Simulation summary

monoclinic Zn₂SnGeN₄ in Pc, temperature: 300 by r²SCAN => κ_L along c at 300 K (r2SCAN-BTE) 47.62 W m⁻¹ K⁻¹
orthorhombic Ba₂ZnAs₂ in Ibam by r²SCAN => phononic thermal conductivity κ_ph parallel to the crystallographic a axis at 300 K from the BTE at the r2SCAN level 1.39 W m⁻¹ K⁻¹, κ_ph(300 K) parallel to b from the Peierls–Boltzmann equation at the r²SCAN level 1.15 W m⁻¹ K⁻¹, κ_L along c at 300 K (r2SCAN-BTE) 1.76 W m⁻¹ K⁻¹, κ-weighted median phonon MFP (r2SCAN, BTE, 300 K) 21.6 nm, isotopically pure average lattice thermal conductivity at 300 K (r2SCAN, BTE) 1.44 W m⁻¹ K⁻¹, four-phonon contribution to the total scattering rate of heat-carrying phonons at 300 K (BTE, r2SCAN) 5.7 %
BaLaBi in I4/mmm by r²SCAN, for the best-conducting or the mean polarisation (remark: above a zero of ε1 at 1.31 eV that is too damped to count) => first plasmon energy E_p (best-conducting or mean polarisation) 9.99 eV
cubic pyrochlore Cd₂Nb₂O₇ by DD-RSH-CAM with spin-orbit coupling => calculated minimum direct energy gap less the fundamental gap with the dielectric-dependent range-separated hybrid DD-RSH-CAM 0.39 eV
monoclinic SrVSe₃ in P2₁, (100)-oriented surface by r²SCAN (remark: perhaps lowered by a distortion) => surface energy γ 0.29 J/m²
tetragonal Cs₂Ag₂F₅ in P4/mmm by r²SCAN+rVV10 => G 19 GPa, modulus of elasticity in tension 50 GPa
SnSbTe3 in P21/m by r²SCAN+rVV10 => bulk modulus B_0 34 GPa
tetragonal AuInSe₂ in I4̄2m by r²SCAN => ion-clamped dielectric constant (r²SCAN) 6.56
trigonal Ac₂O₃ in P3̄m1, temperature: 300 by Boltzmann equation in PET-OMat, on a structure that the potential relaxed and DFT didn't => proportion of lattice thermal conductivity due to interband phonon tunnelling at 300 K (Boltzmann transport, machine-learned interatomic potential) 8.19 %, 4ph share of the total scattering rate of heat-carrying phonons at 300 K (phonon BTE with an ML potential) 18.4 %, cutoff MFP giving half of the total lattice thermal conductivity at 300 K by the BTE with a machine-learned force field 7.8 nm, κ_ph(300 K) along a from Boltzmann transport with a machine-learned force field 2.86 W m⁻¹ K⁻¹, κ_L along b at 300 K (BTE, MLIP) 2.86 W m⁻¹ K⁻¹, lattice thermal conductivity κ_L in the c direction at 300 K from the phonon BTE with a machine learning interatomic potential 2.29 W m⁻¹ K⁻¹
tetragonal MgSc₂S₃ in I4/mmm, spin-orbit: if heavy by phonons alone in r²SCAN, at 300 K => phonon contribution to the electrical resistivity at 300 K 42.00 μΩ-cm, r2SCAN electron mean free path at 300 K, including any spin-orbit correction 4.1 nm
monoclinic La₃Cu₂In₃ in C2/m by r²SCAN => atomic volume 25.9 Å^3/atom
tetragonal ZrTa₂N in P4/nmm by G0W0@r²SCAN => inelastic lifetime τ of 2 eV electrons in the G0W0 approximation 6.63 fs, electron inelastic mean free path λ at 2 eV in the G0W0 approximation 3.6 nm, electron inelastic mean free path λ at 5 eV in the G0W0 approximation 0.7 nm, G0W0 hole lifetime at 2 eV 3.7 fs, G0W0 hole inelastic mean free path at 2 eV 1.1 nm
trigonal BaGeTeO₆ in P312, temperature: 300 by HSE06 => κ_ph at 300 K along the most thermally conductive direction, from the BTE at the HSE06 level 9.91 W m⁻¹ K⁻¹, mean phonon thermal conductivity κ_ph at 300 K for isotopically pure material (Boltzmann transport, HSE06) 8.17 W m⁻¹ K⁻¹, Γ_4ph/Γ_total of heat-carrying modes (300 K, BTE, HSE06) 6.3 %, phonon mean-free-path at a normalised accumulated thermal conductivity of 0.5 at 300 K (Peierls–Boltzmann equation, HSE06) 24.5 nm, 300 K lattice thermal conductivity (LTC) along a from the Peierls–Boltzmann equation using HSE06 9.91 W m⁻¹ K⁻¹, lattice contribution to the thermal conductivity along b at 300 K (Boltzmann transport, HSE06 hybrid functional) 9.91 W m⁻¹ K⁻¹
hexagonal Al₅C₃N in P6₃/mmc by r²SCAN => atomic volume 11.1 Å^3/atom [experiment: Al5C3N (P63mc): volume = 11.22 Å³/atom (diffraction)]
rhombohedral Sc₃Ti₅N₈ in R3̄m by r²SCAN, from the Fermi surface => directionally averaged Drude plasma energy 5.20 eV
trigonal Mg₄Nb₂O₉ in P3̄c1 by HSE06 => calculated smallest direct gap 5.38 eV, ρ_calc 4.41 g/cm^3, E_hull (compound itself excluded from the hull) -21 meV atom⁻¹
orthorhombic Os₂Sn₃ in Pbcn by HSE06 => calculated smallest direct gap 0.69 eV, calculated SOC-corrected band gap 0.64 eV
Hg3BeTe4 in P-43m by r²SCAN => ρ_calc 7.32 g/cm^3, E_hull (compound itself excluded from the hull) 31 meV atom⁻¹, cohesive energy per atom 2.02 eV per atom
Pr2Ni2Cd in P4/mbm by r²SCAN => atomic volume 21.8 Å^3/atom [experiment: volume = 21.60 Å³/atom (diffraction)]
rhombohedral CaBi₂Te₄ in R3̄m, start: r²SCAN by G0W0@r²SCAN => smallest vertical quasi-particle gap at the G₀W₀ level with an r²SCAN reference 1.36 eV, difference between the direct and fundamental band gaps (G0W0 from r2SCAN) 0.00 eV
LiSnAs in R-3m by r²SCAN+rVV10 => ρ_calc 5.06 g/cm^3, E_hull (compound itself excluded from the hull) -1 meV atom⁻¹, cohesive energy per atom 3.14 eV per atom, total DOS at the Fermi energy 0.04 per eV per atom
orthorhombic CoPd₅ in Cmmm by r²SCAN => net spin moment 0.66 μB/atom
CsHg2Br4 in P-1 by r²SCAN+rVV10 => G 6 GPa, modulus of elasticity in tension 15 GPa
tetragonal CuGa₂AsTe₂ in I4̄m2, (001)-oriented surface by r²SCAN+rVV10 => surface energy γ 0.54 J/m²